Calculated properties

GW (G0W0 from LDA) predicts that zirconia (ZrO₂) (P4₂/nmc, #137) has a computed electronic band gap of 5.7 eV. Experimentally, it has a band gap of 5.8 eV (tetragonal).
optB88-vdW predicts that ordered Bi₂S₁.₅Te₁.₅ (R3m, #160) (under biaxial strain of +3% in the (001) plane) has a computed minimum vertical band gap of 0.215 eV. In the lab, unstrained Bi2S1.5Te1.5 (alloy, R-3m) shows a band gap of 0.2 eV (ARPES at 10-80 K).
HSE gives CaVAsO6 (Cm) (+1% biaxial strain in the (001) plane, other dimensions held) a computed electronic band gap of 3.9 eV.
r²SCAN gives InScAl2N4 (P3m1) a hole effective mass mh* harmonically averaged over directions of 0.854 m_0.
r2SCAN+rVV10 gives WTiSSe₃ (P3m1, #156) (under biaxial strain of +2% in the (0001) plane) a computed electronic band gap of 0.0 eV.
MACE-MPA-0 (machine-learned potential) gives WReO₆ (P4/mmm, #123) (remark: without LO-TO splitting) a top zone-centre optical mode of 930 cm^-1.
r²SCAN predicts that FeNbSe4 (P-6m2) (+2.4% biaxial strain in the (0001) plane, other dimensions held) has a D(E) averaged from about 0.2 eV below to about 0.2 eV above EF of 0.670 states/eV per atom, a spin polarisation in the vicinity of the Fermi level of 0.23 % and a max. atomic spin moment ms of 2.655 μ_B.
DFT-LDA predicts that hafnium ditelluride (HfTe₂) (P3̄m1, #164) (remark: without LO-TO splitting) has a top zone-centre optical mode of 185 cm^-1.
GGA-PBE predicts that MnFe₂Pt (P6̄m2, #187) (remark: doubtful) has a formation energy per atom of 0.1 eV/atom.
PET-OMat-S (machine-learned potential) predicts that TlInAsI (Fmmm) has a formation energy per atom of -0.2 eV/atom.
GGA-PBEsol gives perite (PbBiO₂Cl) an ε(0) of 27.
GGA-PBEsol gives an atomically thin sheet of arsenic triiodide (AsI₃) (biaxial strain ε∥ = +2%) a CBM depth below vacuum of 4.0 eV.
PBE+D3(BJ) predicts that ordered In₀.₅Ga₀.₅S (P6̄m2, #187) has a hole effective mass mh* harmonically averaged over directions of 0.368 m_0, an isotropic shear modulus μ (Hill approximation) of 17.71 GPa, a Young's modulus E in the Hill approximation of 44.78 GPa, an elastic stiffness coefficient c11 of 87.40 GPa and an elastic stiffness coefficient c12 of 26.78 GPa.
rev-vdW-DF2 predicts that ordered GeS₀.₅Se₀.₅ (Pmn2₁, #31) (under biaxial strain of +1.5% in the (010) plane) has a computed minimum vertical band gap of 1.145 eV. Measurements on unstrained GeS0.5Se0.5 (alloy, Pnma) find a smallest direct gap of 1.38 eV (polarised absorption and photoreflectance).
GGA-PBEsol predicts that an atomically thin sheet of lead selenide (PbSe) (εyy = +1%, other strain components zero, y in-plane and ⊥ shortest lattice vector) has an electron effective mass m* of 0.12 m_0.
GGA-PBEsol predicts that BaNi2As2 (C2/m) (-1.2% biaxial strain in the (001) plane) has a maximum first-shell Ba–neighbour separation r_max of 4.177 angstrom and a lattice strain perpendicular to the (001) planes of 0.952 %.
CHGNet 0.3.0+D3(BJ) (machine-learned potential) predicts that InAlP2 (P-4m2) (+1% biaxial strain in the (001) plane) has a ΔE vs. the undeformed cell of 0.657 meV per atom and a direction-averaged in-plane stress σip (positive for tension) of 0.396 GPa.
GGA-PBE predicts that SrGeN₂ (P4/nmm, #129) has a volume per atom of 14 Å³ per atom.
GW (G0W0 from PBE) gives wurtzite aluminum nitride (under biaxial strain of +0.75% in the (0001) plane) a computed electronic band gap of 5.3 eV. Experimentally, unstrained AlN (2H, P63mc) has a band gap of 6.2 eV (direct).
GGA-PBEsol predicts that Ag₂Pd₇Sn₃ (P3m1, #156) has a D_calc of 11.25 g/cm^3, an average nearest-neighbor distance of 2.715 angstrom, an a-axis lattice constant of 4.499 angstrom, a length of lattice vector c of 11.09 angstrom and an average distance from the Pd site to its first coordination shell of 2.905 angstrom.
GGA-PBE gives lanthanum lutetium oxide (LaLuO₃) (P3m1, #156) (uniaxial strain ε = -1.6% along [0001]) a lowest Γ-point phonon frequency excluding acoustic modes (imaginary reported as negative) of 96.24 cm^-1 and a direction-averaged optical dielectric constant of 4.521.
DFT-LDA gives In₂GaNAs₂ (Imm2, #44) (+2.4% (010) biaxial strain, out-of-plane dimension fixed) a computed electronic band gap of 0.0 eV.
GGA-PBE predicts that zinc-blende manganese mononitride (F4̄3m, #216) (under biaxial strain of -2% in the (110) plane) (remark: doubtful) has a D(E) averaged from about 0.2 eV below to about 0.2 eV above EF of 0.525 states/eV per atom.
DFT-LDA predicts that Fe₂Co₅ (I4/mmm, #139) (under biaxial strain of -0.5% in the (001) plane) (remark: doubtful) has a net magnetization of 0.3 μB/atom.